Simulation summary

Formula, Symmetry, System, Functional, Calculated E_g [eV], experimental value
Co3Cu, "P-3m1, #164", -1.5% (11-20) biaxial strain, GGA-PBEsol, 0.0, -
rocksalt lanthanum phosphide, -, -1.2% (001) biaxial strain, GGA-PBEsol, 0.0, -
Mg3O2Se, "P-3m1, #164", -, HSEsol, 0.0, -
InLiO, P4222, at 8 GPa, GGA-PBE, 0.0, -
ordered W0.5Mo0.5Se2, "P-6m2, #187", -, optB88-vdW, 0.9, "W0.5Mo0.5Se2 (monolayer, P63/mmc): optical gap = 1.65 eV (monolayer, 12 K, photoluminescence)"
ordered Ge0.5Si0.5O2, "Cmmm, #65", +1% (001) biaxial strain, GW (G0W0 from PBE), 5.4, -
zinc difluoride, "P4_2/mnm, #136", at the lattice parameters of NiF2, HSE03, 5.9, unstrained ZnF2 (P42/mnm): band gap = 7.0 eV
rock-salt RbH, Fm-3m, -2% biaxial strain in the (001) plane, HSE06 hybrid DFT, 3.9, "unstrained RbH (Fm-3m): band gap = 4.91 eV (powder, optical transmission)"